First-principles data

Crystal, Space group, Functional, Result, experiment
ordered In₀.₅Al₀.₅N, Pna2₁, "a calculation of effective masses (r2SCAN on HSE06's structure, without spin-orbit coupling)", absolute CBM offset between spin channels 0.00 eV; vertical energy gap from the conduction band edge to the next band up 2.63 eV; smallest separation ΔE_min to the next band for near-edge hole states 0.00 eV; mh* along the lightest direction 1.42 m₀; hole effective mass in the heaviest direction 2.60 m₀; abs(Ev↑ − Ev↓) 0.00 eV, -
AgAuTe4, P2/c, r2SCAN+rVV10, mean atomic volume 28 Å³ per atom, volume = 27.76 Å³/atom (diffraction)